Simulation summary

Experiment gives LiMgAuSn (F-43m) a volume of 16.89 Å³/atom (diffraction). r²SCAN gives cubic intermetallic LiMgAuSn [F-43m] a volume of 18.2 Å^3/atom.
r²SCAN predicts that orthorhombic barium aluminum sulfide (BaAl$_{2}$S$_{4}$) [Cccm] has a volume of 25.8 Å^3/atom.
GGA-PBE predicts that Na2B2F7(BF4) [C2] has a volume of 19.2 Å^3/atom.
r²SCAN gives monoclinic FeZrO$_{3}$F$_{2}$ [C2/c] a volume of 12.2 Å^3/atom.
r²SCAN gives monoclinic bismuth metasilicate (Bi$_{2}$SiO$_{5}$) [C2] (spin polarization neglected) a volume of 14.0 Å^3/atom.
r²SCAN predicts that rhombohedral zinc nickel gallium oxide Zn$_{2}$Ni$_{3}$GaO$_{8}$ [R3m] has a volume of 9.9 Å^3/atom.
As measured, Na3P (P63/mmc) has a volume of 23.32 Å³/atom (165 K, diffraction). HSE predicts that cubic trisodium phosphide (Na$_{3}$P) [Fm-3m] has a volume of 20.7 Å^3/atom.
r²SCAN gives hexagonal intermetallic Au$_{2}$BeInAl [P6$_{3}$mc] a volume of 18.5 Å^3/atom.
r²SCAN predicts that tetragonal Zr$_{2}$SnSi$_{3}$O$_{12}$ [I4$_{1}$/amd] has a volume of 10.8 Å^3/atom.
r²SCAN predicts that tetragonal BaSrZrTiN$_{4}$ [P4mm] has a volume of 16.4 Å^3/atom.
r2SCAN+U+rVV10 gives monoclinic bismuth manganese aluminum oxide Bi$_{2}$MnAlO$_{6}$ [Pc] a volume of 11.7 Å^3/atom.
r²SCAN predicts that orthorhombic vanadium rhenium boride VRe$_{5}$B$_{2}$ [Amm2] has a volume of 12.1 Å^3/atom.